When cubic magnesium silicide (space group Fm-3m) is calculated with GGA-PBEsol, the mean atomic volume is 21 A^3/atom. In the lab, it shows a volume of 21.34 Å³/atom (diffraction).
We ran r²SCAN on Au2PdSn (space group P-6m2) and found that its E_f is 0.0 eV per atom.
When cubic potassium lithium bromide (K3LiBr4) (space group Pm-3m) is calculated with PBE+D3, the polycrystalline transverse sound velocity is 1.768 km/s and the elastic Debye temperature θD is 182.3 K.
We ran SevenNet-0 (machine-learned potential) on tetragonal gallium aluminum phosphide (GaAlP2) (space group P-4m2) (+1% biaxial strain in the (001) plane) and found that its mean atomic volume is 21 A^3/atom.
We ran GGA-PBEsol on wurtzite boron phosphide (-2.4% biaxial strain in the (11-20) plane) and found that its mean atomic volume is 11 A^3/atom. Experiment gives unstrained BP (F-43m) a volume of 11.68 Å³/atom (diffraction).
When ScPb3Se4 (space group Pm-3m) is calculated with PET-OMAD-S (machine-learned potential), the mean atomic volume is 26 A^3/atom.
We ran SevenNet-l3i5 (machine-learned potential) on B1 tantalum carbide (+0.5% biaxial strain in the (001) plane) and found that its strain energy Es is 1.265 meV/atom and its mean in-plane stress σ∥ (positive = tensile) is 3.566 GPa.
We ran Stillinger-Weber (force field) on monoclinic Cd4SeS3 (space group Cm) and found that its mean atomic volume is 26 A^3/atom.
When ZnSiN2 (space group R-3m) (+1% biaxial strain in the (11-20) plane) is calculated with GGA-PBEsol, the incompressibility is 235 GPa.
When cubic WRe intermetallic (space group Pm-3m) is calculated with optB86b-vdW, the mean atomic volume is 15 A^3/atom.
When tetragonal hafnium titanium carbide (HfTi3C4) (space group P4/mmm) is calculated with r²SCAN, the minimum optical phonon frequency ω_min at the Γ point (imaginary modes negative) is 151.3 cm^-1.
When hexagonal scandium gold germanide (ScAuGe) (space group P6_3mc) (-1% biaxial strain in the (0001) plane) is calculated with GGA-PBEsol, the lattice constant a is 4.267 Å, the unit-cell parameter c is 6.840 Å, the ρ is 9.685 g/cm^3, the average nearest-neighbor distance ⟨dNN⟩ is 2.641 Å, the shortest bond length from Sc to its first coordination sphere is 2.812 Å and the maximum distance from Sc to its first-shell neighbors is 3.420 Å. Experiment gives unstrained ScAuGe (P63mc) a = 4.308 Å (Guinier powder X-ray diffraction).
We ran PBE+D3(BJ) on 2H-SnS2 (space group P-3m1) (+2% biaxial strain in the (0001) plane, other dimensions held) and found that its theoretical smallest direct gap is 1.278 eV. Experimentally, unstrained SnS2 (CdI2 type, P-3m1) has a smallest direct gap of 2.88 eV (single crystal, forbidden direct transitions, optical absorption).
When NiCuAl (space group P3m1) is calculated with SevenNet-0 (machine-learned potential) (remark: without LO-TO splitting), the maximum zone-center phonon frequency (no LO-TO splitting) is 406 cm^-1.
When body-centered cubic silver is calculated with LDA, the average vF is 13.73 10⁵ m/s.
When cubic perovskite cesium calcium fluoride (space group Pm-3m) (at 4 GPa) is calculated with GGA-PBEsol, the theoretical smallest direct gap is 7.468 eV.
When A15 V3Au (space group Pm-3n) is calculated with GGA-PBE, the mean density of states in a window of roughly ±0.2 eV centred on EF is 1.752 states/eV per atom.
When tetragonal Zn2SeTe (space group P-4m2) (at 4 GPa) is calculated with GGA-PBEsol, the mean atomic volume is 24 A^3/atom.
We ran HSE on cubic lanthanum iodide (space group Fm-3m) and found that its theoretical bandgap energy is 1.9 eV. Experiment gives LaI3 (Cmcm) a band gap of 3.3 eV.
We ran GGA-PBEsol on NbAs2 (space group C2/m) and found that its average distance from As to its 6 nearest neighbors is 2.716 Å.
When trigonal mercury zinc sulfide (HgZnS2) (space group P3m1) is calculated with PBEsol+D3(BJ), the theoretical smallest direct gap is 0.367 eV.
We ran MS2 on ZrNiGe (space group F-43m) (on the lattice of TiNiGe) and found that its total magnetic moment per atom is 0.0 μB per atom.
We ran GGA-PBEsol on rock-salt CaS (space group Fm-3m) (at 2 GPa) (remark: without LO-TO splitting) and found that its maximum zone-center phonon frequency (no LO-TO splitting) is 246 cm^-1. When CaS (Fm-3m) at ambient pressure is measured, the highest zone-centre phonon is 229 cm⁻¹ (single crystal, infrared reflection).
We ran PET-OMat-S (machine-learned potential) on B2AlPSb2 (space group I-4m2) and found that its G_VRH is 40.26 GPa, its VRH Young's modulus is 104.4 GPa, its elastic stiffness coefficient c11 is 126.6 GPa, its elastic stiffness coefficient c12 is 53.05 GPa, its elastic stiffness coefficient c13 is 65.79 GPa and its elastic stiffness coefficient c33 is 154.3 GPa.